Calculated properties

Task: estimate the r2SCAN+U result for F6 Fe1 K1 Rb2 (I4/m, tetragonal) (remark: the magnetic order is undecided).
Answer: maximum local magnetic moment 4.09 Bohr magnetons, saturation magnetisation μ_0M_s 0.34 T and lowest energy among non-FM spin configurations, referenced to FM 0.0 meV per magnetic atom

Q: What does PBE give for CsHIF7 (P-1)?
A: The formation energy from the elements is -1.9 eV/atom.

Task: estimate the r2SCAN result for Ba3 O6 Y2 (I4/mmm, tetragonal).
Answer: net magnetic moment μ 0.0 μB/atom

Q: What does r2SCAN give for Bi1 Ca1 Sr1 (I4/mmm, tetragonal) (element: F)?
A: The average binding energy of interstitial F is 6.28 eV/atom, the volumetric swelling on fluorine uptake is 2.0 %, the fluorine atoms accommodated per host formula unit is 1 and the E$_{hull}$ of the F-filled phase (that phase excluded from the hull) is 68 meV per atom.

Task: estimate the r2SCAN result for H2 O5 Si2 (Ccc2, orthorhombic).
Answer: average volume per atom 14 Å³/atom

Task: estimate the r2SCAN+rVV10 result for In1 K2 Na1 P2 (Ibam, orthorhombic).
Answer: average volume per atom 27 Å³/atom
In experiments on it, the volume is 27.34 Å³/atom (diffraction).

Q: What does r2SCAN give for delafossite CuAlO2 (R-3m)?
A: The average volume per atom is 10 Å³/atom.
Measurements on CuAlO2 (R-3m) find a volume of 10.04 Å³/atom (diffraction).

Task: estimate the r2SCAN result for Al1 F6 K1 Mg1 (F$\bar{4}$3m, cubic).
Answer: formation energy from the elements -3.7 eV/atom

Q: What does r2SCAN+U give for Ca1 F6 U1 (P4$_2$/m, tetragonal)?
A: The average volume per atom is 14 Å³/atom.

Task: estimate the PBE result for Zr2V3Sb (P63/mmc).
Answer: formation energy from the elements -0.3 eV/atom

Q: What does r2SCAN+U fit to orders give for Fe3O2F5 (Cmmm)?
A: The magnon band width W$_{mag}$ (fit to spin configurations) is 114 meV, the θ$_{CW}$ (fit to energies of magnetic configurations) is -967 K, the spin-wave velocity v$_{sw}$ from exchange constants fitted to different magnetic orders is 27.7 km s⁻¹ and the mean-field Néel temperature T_N from energy mapping is 817 K.

Q: What does PBE give for Mn3 Na1 O6 (C2/m, monoclinic)?
A: The density ρ is 3.87 g/cc, the energy relative to competing phases is -4 meV per atom, the cohesive energy per atom is 4.91 eV/atom and the density of states at the Fermi energy is 0.62 per eV per atom.

Q: What does HSE06 give for Lu$_3$Ga$_3$Al$_2$O$_{12}$ garnet?
A: The average volume per atom is 11 Å³/atom.

Q: What does HSE06+D3 give for Ca1 Cl8 Pb3 (R$\bar{3}$m, rhombohedral)?
A: The average volume per atom is 29 Å³/atom.

Task: estimate the r2SCAN result for germanium-IV.
Answer: formation energy from the elements 0.2 eV/atom

Task: estimate the r2SCAN+U+rVV10 result for Cl3 Ga1 V1 (Cmcm, orthorhombic).
Answer: density ρ 3.05 g/cc and energy relative to competing phases 115 meV per atom

Task: estimate the r2SCAN+rVV10 result for Cs3 I1 Te1 (Pm$\bar{3}$m, cubic).
Answer: density ρ 2.92 g/cc, energy relative to competing phases 278 meV per atom and cohesive energy per atom 2.46 eV/atom

Q: What does r2SCAN+rVV10 give for F3 Mn1 O1 Sb1 (P$\bar{1}$, triclinic)?
A: The net magnetic moment μ is 0.0 μB/atom.

Q: What does r2SCAN give for Ca1 N2 Zr1 (R$\bar{3}$m, rhombohedral)?
A: The calculated band gap is 0.8 eV.

Q: What does r2SCAN+U give for Ba1 Ni1 O6 Te2 (P$\bar{3}$, trigonal)?
A: The maximum local magnetic moment is 1.73 Bohr magnetons, the saturation magnetisation μ_0M_s is 0.00 T and the lowest energy among non-FM spin configurations, referenced to FM is -1 meV per magnetic atom.

Q: What does r2SCAN+U give for Br6 Fe1 Th1 (P$\bar{1}$, triclinic)?
A: The formation energy from the elements is -1.5 eV/atom.

Q: What does r2SCAN+U give for Fe3 O6 V1 (C2, monoclinic)?
A: The formation energy from the elements is -1.9 eV/atom.

Q: What does r2SCAN+rVV10 give for Ag1 Se1 Tl1 (Pnma, orthorhombic)?
A: The average volume per atom is 24 Å³/atom.
As measured, it has a volume of 25.11 Å³/atom (diffraction).

Q: What does r2SCAN give for B1 Hf1 Os1 (P$\bar{6}$2m, hexagonal)?
A: The average volume per atom is 13 Å³/atom.